When rhombohedral NiS is calculated with MACE-MPA-0 (a learned potential that was trained on PBE), at its own relaxed structure and not DFT's, the volume is 13.9 Å³ per atom. As measured, it has a volume of 13.96 Å³/atom (diffraction).

We ran r2SCAN+D3 on β-CdTeO₃ (Pnma, No. 62) and found that its volume is 14.8 Å³ per atom. When CdTeO3 (Pnma) is measured, the volume is 14.95 Å³/atom (293 K, diffraction).

We ran MS2 on NbSe3 (P21/m) and found that its volume is 22.3 Å³ per atom. Experimentally, NbSe3 (P21/m) has a volume of 21.24 Å³/atom (diffraction).

We ran DFT-r2SCAN on monoclinic Zn₂MoO₄(SeO₃) (P2₁, No. 4) and found that its volume is 13.9 Å³ per atom. When it is measured, the volume is 13.87 Å³/atom (293 K, diffraction).